DFT results

Task: estimate the MACE-MPA-0 (machine-learned potential) result for Co3Pt2Si10 [C2/m].
Answer: formation energy -0.46 eV/atom

Task: estimate the PBE+U result for Ag5NiF8 [R-3m].
Answer: formation energy -1.48 eV/atom

Q: What does AM05 give for Pd₂GeSi [P4/mmm]?
A: The formation energy is -0.40 eV/atom.

Task: estimate the PET-OMAD-S (machine-learned potential) result for NbAg intermetallic [Pmma].
Answer: formation energy 0.29 eV/atom

Task: estimate the SevenNet-l3i5 (machine-learned potential) result for TiZnCSe [R3m].
Answer: formation energy 0.02 eV/atom

Q: What does DFT-PBEsol give for InNiAu₂Sn₂ intermetallic [Immm]?
A: The formation energy is -0.12 eV/atom.

Q: What does DFT (r2SCAN) give for TiMoCN [R3m]?
A: The formation energy is -0.88 eV/atom.

Task: estimate the optB86b-vdW result for VTaC2 [P4/mmm].
Answer: formation energy -0.56 eV/atom

Q: What does AM05 give for orthorhombic perovskite NbKO₃ (remark: doubtful: it includes the strain energy of another functional's geometry)?
A: The formation energy is -2.50 eV/atom.
As measured, it has a formation enthalpy of -2.769 eV/atom (orthorhombic perovskite, powder, 298 K, oxide melt solution calorimetry with thermochemical cycle).

Q: What does DFT (LDA) give for SnGeO₂ [P4/nmm]?
A: The formation energy is -1.44 eV/atom.

Q: What does DFT (LDA) give for Ge2SbGaS5 [P3m1] (remark: doubtful: it includes the strain energy of another functional's geometry)?
A: The formation energy is -0.42 eV/atom.

Task: estimate the rev-vdW-DF2 result for Hf₂SSeTe₂ [P3m1].
Answer: formation energy -1.17 eV/atom

Task: estimate the RPBE result for Bi2CoFeO6 [R3] (remark: doubtful: it includes the strain energy of another functional's geometry).
Answer: formation energy -0.95 eV/atom

Q: What does DFT (r2SCAN) give for Sn2WO5 [C2/m] (remark: doubtful: it includes the strain energy of another functional's geometry)?
A: The formation energy is -1.80 eV/atom.

Q: What does DFT (r2SCAN) give for the magnesium chromium telluride MgCr₄Te₈ [R-3m] (remark: doubtful: it includes the strain energy of another functional's geometry)?
A: The formation energy is -0.47 eV/atom.

Q: What does SevenNet-l3i5 (machine-learned potential) give for the barium yttrium niobium oxide Ba₂YNbO₆ [P4/mmm]?
A: The formation energy is -2.93 eV/atom.